We ran r²SCAN on WCo5 in P63/mmc, No. 194 and found that its magnetic moment is 0.87 μB/atom. We ran r²SCAN+rVV10 on SnO2 in P-3m1 and found that its bulk modulus K is 72 GPa. When SnO2 (P42/mnm) is measured, the bulk modulus is 212.3 GPa (adiabatic). We ran r²SCAN on the (0001) surface of Ga4Ti7O16 in R-3m and found that its vacuum work function is 4.74 eV. We ran r²SCAN on MgTiPt2 in Pmmn, No. 59 and found that its formation energy is -0.94 eV atom⁻¹. We ran r²SCAN+U+rVV10 on Cu(NO3)2 in P21/c (remark: the magnetic order is undecided) and found that its maximum on-site magnetic moment is 0.69 μB, its saturation magnetization is 0.12 T and its ferromagnetic stabilization energy relative to the lowest competing magnetic order is 0.0 meV per magnetic atom. When HoY3Ti4O14 in C2/c is calculated with r²SCAN, the modulus of rigidity (G) is 110 GPa and the modulus of elasticity is 281 GPa. We ran r²SCAN on BaTi15C12S6 in P-31m and found that its magnetic moment is 0.00 μB/atom. We ran r²SCAN on NiSc8In22TcS48 in R3, No. 146 and found that its mean atomic volume is 21.7 Å³ per atom. We ran r²SCAN on U2SbN2 in I4/mmm, No. 139 and found that its mean atomic volume is 18.8 Å³ per atom. When it is measured, the volume is 18.67 Å³/atom (diffraction). When BaHgS2 in Pmc21, No. 26 is calculated with the study of doping limits (r²SCAN, against HSE06's band edges), the p-type dopability limit above the valence band edge is 0.47 eV, the n-type pinning energy below the CBM is 0.10 eV and the lower of the n-type and p-type doping limits is 0.10 eV. We ran r²SCAN on YPaAs2 in I41/amd, No. 141 and found that its calculated band gap Eg is 0.00 eV. When the (101) facet of HfCoGe in Pnma, No. 62 is calculated with r²SCAN, the vacuum work function is 3.74 eV. When LaRuGe in P21/c is calculated with r²SCAN, the modulus of rigidity (G) is 34 GPa and the modulus of elasticity is 89 GPa. When In2SbTe in P4/mmm, No. 123 is calculated with r²SCAN+rVV10, the bulk modulus K is 55 GPa. When the (13-41) surface of Ti7WRu6 in R-3 is calculated with r²SCAN, the surface energy σ is 3.05 J m⁻². We ran r²SCANh on Ti16Sn3TeO40 in P1 and found that its mean atomic volume is 10.8 Å³ per atom. We ran r²SCAN on Ca3Sn2Te4 in R-3m and found that its magnetic moment is 0.00 μB/atom. When RhIrSi2 in P21, No. 4 (spin-restricted) is calculated with r²SCAN, the mean atomic volume is 13.0 Å³ per atom. When CsSi3P3 in C2/m, No. 12 is calculated with r²SCAN+rVV10, the mean atomic volume is 24.2 Å³ per atom. We ran r²SCAN on YIr(CN)4 in I4/m, No. 87 and found that its formation energy is -0.29 eV atom⁻¹. We ran r²SCAN on Lu6Hf3N10 in C2/m, No. 12 and found that its calculated band gap Eg is 0.80 eV. When a He interstitial defect (He_i) in Ca2Y3Ni10Al2 in Imm2, No. 44 is calculated with r²SCAN, the change in total magnetic moment of the cell on adding one He atom is 0.00 μB. When GeSb in R-3m, No. 166 is calculated with r²SCAN, the density ρ is 5.96 g/cm³, the energy above the convex hull of competing phases is 148 meV/atom, the E_coh is 3.06 eV atom⁻¹ and the total DOS at the Fermi energy is 0.32 per eV per atom. When AgMgBeAlTe4 in P3m1, No. 156 is calculated with r²SCAN+rVV10, the mean atomic volume is 27.6 Å³ per atom.